Computed values

## NaAgI2 (P3m1, trigonal)
r2SCAN meta-GGA results
total magnetic moment per atom: 0.0 Bohr magnetons per atom

## PtO (P42/mmc, tetragonal)
DFT (PBE) results
V/N: 13 A^3/atom
observed: volume = 12.34 Å³/atom (diffraction)

## Bi(TeO3)F (P21/c)
r2SCAN+D4 results
ρ_calc: 7.35 g/cc
ΔE vs. competing phases: 31 meV/atom

## perovskite-type ScRh3B
r2SCAN meta-GGA results
r2SCAN electron-phonon resistivity at room temperature in the lowest-resistivity direction: 27.82 μΩ-cm

## CsTa(BO3)2 (R3m, rhombohedral)
r2SCAN meta-GGA results
high-frequency dielectric constant: 2.93
frequency of the lowest Γ-point optical mode: 38 cm⁻¹
top of the phonon spectrum at Γ with the LO–TO correction applied: 1418 cm⁻¹

## K2GaAlTe4 (I-42m, tetragonal)
r2SCAN+rVV10 results
ΔE_f: -0.9 eV atom⁻¹

## Ca2CoMnO6 (R-3)
r2SCANh results
theoretical VBM–CBM gap: 1.3 eV

## Lu3H2Br4 (P-3m1, trigonal)
r2SCAN+rVV10 results
V/N: 21 A^3/atom

## Cu2ZnSnS4 (Pc, monoclinic)
r2SCAN meta-GGA results
ΔE_f: -0.6 eV atom⁻¹
observed: Cu2ZnSnS4 (I-4): formation enthalpy = -467.6 kJ/mol

## MgHfN2 (R-3m, rhombohedral)
PBEsol, quasi-harmonic to first order results
α_L (directional mean, 300 K, PBEsol): 9.0 ppm/°C
average α_L (PBEsol, 300–1000 K): 10.5 ppm/°C
average Grüneisen parameter at room temperature (PBEsol): 1.78

## ZnSeO3 (R-3, rhombohedral)
r2SCAN+rVV10 results
V/N: 13 A^3/atom
observed: ZnSeO3 (Pbca): volume = 13.40 Å³/atom (diffraction)

## MgZnO2 (F-43m, cubic)
r2SCAN+rVV10 results
ρ_calc: 4.31 g/cc
ΔE vs. competing phases: 82 meV/atom
crystal binding energy relative to isolated atoms: 4.56 eV atom⁻¹